Simulation summary

* Heusler InAg₂Gd: GGA-PBEsol V/N 20.7 Å^3/atom; vs expt.: volume 21.12 Å³/atom (diffraction)
* Ga₂AgS₃Br (space group Cm): PET-MAD-S 1.6 (machine-learned potential) lowest zone-center optical phonon frequency (negative if imaginary) 33.01 cm-1